Computed values

1. Ca2LaH2F5 (Imm2): r2SCAN volume 12.7 Å³ per atom
2. ScMo7 (Im-3m, #229): PBEsol volume 15.6 Å³ per atom
3. Ca2SbO3(OH)3 (P31m, #157): r2SCAN volume 12.0 Å³ per atom
4. Li6BaAl2 (P-3m1, #164): r2SCAN volume 23.6 Å³ per atom
5. Cs3BAs2 (P21/c, #14): r²SCAN+rVV10 volume 40.1 Å³ per atom
6. Ni2Si5P7 (Imm2, #44): r2SCAN volume 17.3 Å³ per atom
7. 1T-SnS2: r²SCAN+rVV10 volume 23.1 Å³ per atom
8. K4Sn23 (I-43m), no spin: r²SCAN+rVV10 volume 34.5 Å³ per atom; vs lab value: K4Sn23 (Pm-3n): volume 32.24 Å³/atom (diffraction)
9. Sc2UO6 (P-31m): r2SCAN volume 12.5 Å³ per atom
10. Li3AlF6 (R-3, #148): r2SCAN volume 9.4 Å³ per atom
11. LiAu (I41/amd, #141): r2SCAN volume 15.4 Å³ per atom
12. PbAl3Te4 (P-3m1): r²SCAN+rVV10 volume 33.1 Å³ per atom
13. InTeI (P21/c): rev-vdW-DF2 volume 38.9 Å³ per atom; vs lab value: volume 38.96 Å³/atom (diffraction)
14. TaPdPt2 (P21/m, #11): r2SCAN volume 15.4 Å³ per atom
15. Li2Ti2CO2 (R-3m, #166): r2SCAN volume 9.0 Å³ per atom
16. Cd2SbI (I-42d, #122): r²SCAN+rVV10 volume 37.1 Å³ per atom
17. NaReO3 (Pm-3m, #221): r²SCAN+rVV10 volume 11.3 Å³ per atom
18. HIO (Pnma, #62): r²SCAN+rVV10 volume 21.1 Å³ per atom
19. SrIr2Si2 (I4/mmm, #139): PBE volume 18.0 Å³ per atom
20. BaAuTl2Bi (Cmcm, #63): r2SCAN volume 32.0 Å³ per atom
21. Y2PtC (P63/mmc, #194): r2SCAN volume 19.7 Å³ per atom
22. NbO2(ClO2) (P21, #4): PBEsol volume 14.7 Å³ per atom
23. Rb2Ni3Se4 (Fmmm): r2SCAN volume 25.0 Å³ per atom
24. LiCaCd (Imma, #74): PBEsol volume 24.2 Å³ per atom